As measured, Ba3SnO (Pm-3m) has a volume of 32.34 Å³/atom (diffraction). r²SCAN predicts that cubic antiperovskite Ba$_{3}$SnO has a cell volume per atom of 32.7 Å3/atom.

PET-OMAD-S (machine-learned potential) predicts that InBPAs (Pmm2) has a Voigt–Reuss–Hill shear modulus of 40.02 GPa, a Young's modulus (Voigt–Reuss–Hill average) of 104.5 GPa, a Poisson's ratio ν$_{H}$ in the Hill approximation of 0.305, a H$_{V}$ (empirical estimate) of 6.043 GPa, a v$_{L}$ (polycrystal) of 5.257 km s⁻¹ and a transverse sound velocity v$_{t}$ of the polycrystalline aggregate of 2.784 km s⁻¹.

OFR2 gives Fr$_{2}$MgZnI$_{6}$ (P-3m1) a directional harmonic mean hole mass ⟨1/m$_{h}$*⟩⁻¹ of 0.963 m₀.

GGA-PBEsol gives SrCuGe3 (I4mm) a cell volume per atom of 19.5 Å3/atom.

r²SCAN predicts that NaRhTe$_{2}$ (R-3m) (remark: doubtful) has an effective mass of electrons of 0.41 m₀.

GGA-PBEsol gives Zr$_{2}$SbP (P6$_{3}$/mmc) a ρ(300 K) of 26.9 μΩ·cm.

HSE predicts that CuScSe$_{2}$ (P3m1) has a cell volume per atom of 26.0 Å3/atom.

MACE-MPA-0 (machine-learned potential) gives Fe$_{2}$Pd (Cmmm) a lowest optical phonon frequency at Γ (imaginary shown as negative) of 112.8 1/cm.

In the lab, Al0.5In0.5N (alloy, wurtzite, P63mc) shows an optical gap of 2.56 eV (film, sputtered on sapphire, degenerate n-type 10^20-10^21 cm-3, Burstein-Moss shifted). HSE predicts that InAlN2 (R3m) (+0.8% biaxial strain in the (10-10) plane) has a theoretical band gap E$_{g}$ of 1.84 eV.

HSE predicts that Ba$_{4}$FeCoO$_{6}$ (C2/m) (remark: doubtful) has an effective mass of electrons of 0.45 m₀.

DFT-LDA gives LaIrGeN (P4/nmm) a formation energy from the elements of -1.04 eV atom⁻¹.

AM05 gives Ba2Au2Sn (Immm) (-3% biaxial strain in the (100) plane) an electronic DOS in a window of about ±0.2 eV centered on the Fermi energy of 0.374 states/eV per atom.

r²SCAN gives wurtzite-derived Mg$_{2}$SbN$_{3}$ (uniaxial [001] strain of -0.8%) an elastic strain energy of 0.453 meV atom⁻¹ and a uniaxial stress (tension positive) of -1.215 GPa.

HSE gives rhombohedral BiAlO$_{3}$ (R3c) a theoretical lowest direct band-gap energy E$_{dir}$ of 4.135 eV.

MN15-L predicts that In$_{2}$Al$_{3}$Sb$_{4}$As (R3m) has an effective mass of electrons of 0.08 m₀.

Experimentally, MoO2Cl2 (phase not stated) has a formation enthalpy of -720.1 kJ/mol. r²SCAN+rVV10 gives MoO2Cl2 (Pmc21) a formation energy from the elements of -1.64 eV atom⁻¹.

HSE predicts that LiCa$_{2}$AgBr$_{6}$ (R3) (+4.5% axial strain along [1-100] at fixed cross-section) has a theoretical band gap E$_{g}$ of 4.48 eV.

GGA-PBEsol predicts that GaAlInB$_{2}$N$_{5}$ (Cm) ((001) plane strained biaxially by -0.8%) has a low-frequency dielectric constant of 13.2.

r²SCAN gives BiCuSeO (P4/nmm) (-1.5% biaxial strain in the (001) plane) a theoretical lowest direct band-gap energy E$_{dir}$ of 0.871 eV.

SevenNet-l3i5 (machine-learned potential) gives MgSc$_{2}$Ga (Fm-3m) a formation energy from the elements of -0.35 eV atom⁻¹.

HSE gives Co$_{2}$FeZn (P4/mmm) (remark: doubtful: it relaxed to a cell whose proportions differ from the given one's by over 8%) a lowest optical phonon frequency at Γ (imaginary shown as negative) of 100.3 1/cm.

HSE gives L12 Pt$_{3}$Al ((110) plane strained biaxially by -0.8%) an electronic DOS in a window of about ±0.2 eV centered on the Fermi energy of 0.548 states/eV per atom, a Fermi velocity averaged over the Fermi surface of 4.600 10⁵ m/s, an elastic strain energy of 2.280 meV atom⁻¹ and an avg. in-plane stress (+ = tension) of -3.295 GPa.

MACE-MPA-0 (machine-learned potential) gives Sc$_{2}$PbSb (R-3m) a cell volume per atom of 26.0 Å3/atom.

MACE-MPA-0 (machine-learned potential) predicts that Ba2Sc2AsP (Imma) has an incompressibility of 36 GPa.

r²SCAN predicts that Cs$_{2}$SiP$_{2}$ (Ibam) (using the Cs$_{2}$GeP$_{2}$ cell parameters) has a lowest optical phonon frequency at Γ (imaginary shown as negative) of 38.46 1/cm, an ε$_{∞}$ (isotropic average) of 5.076 and a n$_{avg}$ (long-wavelength limit, mean over directions) of 2.253.

r²SCAN predicts that ScCu$_{2}$Al$_{3}$ (P6/mmm) has an electronic DOS in a window of about ±0.2 eV centered on the Fermi energy of 0.263 states/eV per atom.

HSE predicts that A15 Zr$_{3}$Au has a lowest optical phonon frequency at Γ (imaginary shown as negative) of 91.28 1/cm.

rVV10 predicts that uzonite (As$_{4}$S$_{5}$) (remark: without LO-TO splitting) has a top zone-centre optical mode of 348 1/cm.

r²SCAN predicts that Cd$_{2}$GeSiAs$_{4}$ (I-42m) (remark: without LO-TO splitting) has a top zone-centre optical mode of 383 1/cm.

vdW-DF3-opt2 gives ZrAuIn (P6$_{3}$mc) a cell volume per atom of 20.7 Å3/atom.

In experiments on ZnS (F-43m), the volume is 19.78 Å³/atom (diffraction). DFT-LDA predicts that zinc-blende ZnS (F-43m) has a cell volume per atom of 19.0 Å3/atom.

HSE gives ordered In0.25Ga0.25Al0.5P0.5Sb0.5 (#6) a formation energy from the elements of -0.36 eV atom⁻¹.